DFT results

## YAgOTe (space group P4/nmm)
hybrid DFT (HSE06) results
calculated band gap: 2.1 eV

## AlVO₄ (space group #152)
hybrid DFT (HSE06) results
calculated band gap: 5.3 eV

## Ge₂ReO₆ (space group #162)
DFT (r2SCAN) results
calculated band gap: 1.2 eV

## MgSnSb₂ (space group #115)
r2SCAN+rVV10 results
calculated band gap: 0.0 eV

## NaGaTe₂ (space group #140)
DFT (r2SCAN) results
calculated band gap: 0.6 eV

## Ca₃TiO₅ (space group #12)
DFT (r2SCAN) results
calculated band gap: 3.0 eV

## Cu₂FeRh₃O₇ (space group #160)
r2SCAN+U results
calculated band gap: 1.1 eV

## Zr₂TiO₆ (space group #70)
hybrid DFT (HSE06) results
calculated band gap: 4.5 eV

## Ru₂P₃ (space group #12)
r2SCAN+rVV10 results
calculated band gap: 0.0 eV

## CuSc₂Te₂F₄ (space group #38)
r2SCAN+rVV10 results
calculated band gap: 0.0 eV

## NbO(PO4) (space group P41212)
DFT (r2SCAN) results
calculated band gap: 3.2 eV

## La2HfTcO7 (space group C2221)
DFT (r2SCAN) results
calculated band gap: 1.8 eV

## CuIn₅S₈ thiospinel
r2SCAN+rVV10 results
calculated band gap: 0.5 eV
lab value: CuIn5S8 (alloy, Fd-3m): band gap 1.3 eV (optical absorption)

## Hg₃Cd₂Te₅ (space group #154)
r2SCAN+rVV10 results
calculated band gap: 0.8 eV

## Nb₂MnC₂ (space group #164)
DFT (r2SCAN) results
calculated band gap: 0.0 eV

## NiNb2N4 (space group C2/m)
DFT (r2SCAN) results
calculated band gap: 0.0 eV

## CrO₂ (space group #59)
r2SCAN+rVV10 results
calculated band gap: 0.0 eV

## MnMoBO₄ (space group #4)
hybrid DFT (HSE06) results
calculated band gap: 3.2 eV

## Ni₃VO₅ (space group #57)
r2SCAN+U results
calculated band gap: 1.1 eV

## MnGe₂O₄(AsO₄) (space group #1)
hybrid DFT (HSE06) results
calculated band gap: 4.0 eV

## Li₂Hf₂NbN₅ (space group #2), no spin
DFT (r2SCAN) results
calculated band gap: 1.6 eV

## Rb₄K₂Zr₂Se₂BrClF₈ (space group #99)
hybrid DFT (HSE06) results
calculated band gap: 4.7 eV

## ZrNbFe₂Co₂Ga₂ (space group #115)
r2SCAN+rVV10 results
calculated band gap: 0.0 eV

## HgBF₄ (space group #166)
G0W0 with spin-orbit coupling results
calculated band gap: 5.8 eV

## Cu3AgPO2 (space group Amm2)
r2SCAN+rVV10 results
calculated band gap: 0.0 eV

## ScZn₂Ga (space group #62)
DFT (r2SCAN) results
calculated band gap: 0.0 eV

## TaIr₁₂In₃B₂ (space group #224)
hybrid DFT (HSE06) results
calculated band gap: 0.0 eV

## Ti3Si (space group Cmcm)
DFT (r2SCAN) results
calculated band gap: 0.0 eV

## Na₃Sn (space group #225)
DFT (r2SCAN) results
calculated band gap: 0.0 eV

## Be₂ZrTiO₆ (space group #148)
hybrid DFT (HSE06) results
calculated band gap: 4.5 eV

## Pb₂ZrTiO₆ (space group #107)
hybrid DFT (HSE06) results
calculated band gap: 3.4 eV

## LiBe₃BO₅ (space group #31)
hybrid DFT (HSE06) results
calculated band gap: 9.6 eV